Task: estimate the SevenNet-l3i5+D3(BJ) (machine-learned potential) result for Sc3InAlN5 in Cm.
Answer: shear modulus (Hill average) 117.8 GPa, Young's modulus (Hill average) 297.4 GPa, Poisson's ratio (Hill average) 0.262, longitudinal speed of sound in a polycrystal 8.353 km/s, transverse speed of sound in a polycrystal 4.742 km/s and elastic Debye temperature 706.0 K

As measured, Bi2Te3 (R-3m) at ambient pressure has a shear modulus of 18 GPa (polycrystal, 300 K, resonant ultrasound), a Young's modulus of 32.4 GPa (single crystal, bulk, nanoindentation), a C11 of 68.47 GPa (single crystal, 300 K), a C12 of 21.77 GPa (single crystal, 300 K), a C13 of 27 GPa (280 K, ultrasound) and a C33 of 47.68 GPa (single crystal, 300 K).
Task: estimate the SevenNet-0+D3(BJ) (machine-learned potential) result for Bi2Te3 in R-3m (at 4.5 GPa).
Answer: shear modulus (Hill average) 16.52 GPa, Young's modulus (Hill average) 45.87 GPa, elastic constant C11 86.42 GPa, elastic constant C12 46.87 GPa, elastic constant C13 67.32 GPa and elastic constant C33 101.1 GPa

Q: What does rigid-ion Morse (force field) give for SnGeO4 in Cmmm?
A: The shear modulus (Hill average) is 136.7 GPa and the Young's modulus (Hill average) is 346.2 GPa.

Task: estimate the PET-OMat-S (machine-learned potential) result for Ba3SeTe2 in P3m1 (31% unlike-species pairs, P3m1 ordering).
Answer: shear modulus (Hill average) 15.91 GPa, Young's modulus (Hill average) 40.50 GPa, highest zone-centre vibration of the computed cell 144.9 cm⁻¹ and energy relative to the P-6m2 order with 38% unlike pairs -6.637 meV/atom

Task: estimate the SevenNet-0+D3(BJ) (machine-learned potential) result for ScPb2TaO6 in Amm2.
Answer: shear modulus (Hill average) 46.69 GPa, Young's modulus (Hill average) 123.0 GPa, Poisson's ratio (Hill average) 0.318, longitudinal speed of sound in a polycrystal 4.452 km/s, transverse speed of sound in a polycrystal 2.302 km/s and elastic Debye temperature 319.3 K

Q: What does PET-OMAD-S (machine-learned potential) give for InAlS3 in P63/mmc?
A: The shear modulus (Hill average) is 30.24 GPa, the Young's modulus (Hill average) is 80.83 GPa, the elastic constant C11 is 115.4 GPa, the elastic constant C12 is 82.98 GPa, the elastic constant C13 is 48.26 GPa and the elastic constant C33 is 151.8 GPa.

Q: What does PBEsol give for Mg5ZnO6 in P4/mmm?
A: The shear modulus (Hill average) is 115.8 GPa, the Young's modulus (Hill average) is 281.6 GPa, the elastic constant C11 is 330.7 GPa, the elastic constant C12 is 61.75 GPa and the elastic constant C13 is 102.8 GPa.

Q: What does SevenNet-0 (machine-learned potential) give for Au2In6Pb in P-3m1?
A: The shear modulus (Hill average) is 5.95 GPa, the Young's modulus (Hill average) is 16.99 GPa, the elastic constant C11 is 45.68 GPa, the elastic constant C12 is 34.34 GPa, the elastic constant C13 is 37.24 GPa and the elastic constant C33 is 49.73 GPa.

Task: estimate the PET-MAD-S 1.6 (machine-learned potential) result for TiMoN2 in Pmm2.
Answer: shear modulus (Hill average) 191.2 GPa, Young's modulus (Hill average) 457.3 GPa, Poisson's ratio (Hill average) 0.196, longitudinal speed of sound in a polycrystal 8.344 km/s, transverse speed of sound in a polycrystal 5.131 km/s and elastic Debye temperature 787.1 K

Q: What does SevenNet-l3i5 (machine-learned potential) give for HfZr4O10 in I4/m?
A: The shear modulus (Hill average) is 95.64 GPa, the Young's modulus (Hill average) is 252.7 GPa, the elastic constant C11 is 431.6 GPa, the elastic constant C12 is 158.3 GPa, the elastic constant C13 is 115.8 GPa and the elastic constant C33 is 473.2 GPa.

Q: What does SevenNet-l3i5+D3(BJ) (machine-learned potential) give for Ta3Nb3Br16 in Cm?
A: The shear modulus (Hill average) is 16.15 GPa and the Young's modulus (Hill average) is 41.04 GPa.

Q: What does r2SCAN+SOC give for NbZn2 in Fd-3m?
A: The shear modulus (Hill average) is 96.52 GPa, the Young's modulus (Hill average) is 240.1 GPa, the elastic constant C11 is 292.9 GPa, the elastic constant C12 is 87.72 GPa, the elastic constant C44 is 92.66 GPa and the Poisson's ratio (Hill average) is 0.244.

Task: estimate the MACE-MPA-0+D3(BJ) (machine-learned potential) result for YSc3AlN5 in R3m.
Answer: shear modulus (Hill average) 143.9 GPa, Young's modulus (Hill average) 350.0 GPa, elastic constant C11 394.8 GPa, elastic constant C12 120.4 GPa, elastic constant C13 94.97 GPa and elastic constant C33 438.9 GPa

Task: estimate the PBE result for PbSnTe2 in R-3m.
Answer: shear modulus (Hill average) 25.92 GPa, Young's modulus (Hill average) 63.81 GPa, elastic constant C11 72.54 GPa, elastic constant C12 16.64 GPa and elastic constant C13 29.26 GPa

Task: estimate the MACE-MPA-0 (machine-learned potential) result for SrSc2ZrO6 in Pmc21.
Answer: shear modulus (Hill average) 69.81 GPa, Young's modulus (Hill average) 182.3 GPa, Poisson's ratio (Hill average) 0.306, longitudinal speed of sound in a polycrystal 7.200 km/s, transverse speed of sound in a polycrystal 3.809 km/s and elastic Debye temperature 544.9 K

Q: What does MACE-MPA-0 (machine-learned potential) give for Pt2CoNiSi4 in Pm?
A: The shear modulus (Hill average) is 80.80 GPa and the Young's modulus (Hill average) is 211.5 GPa.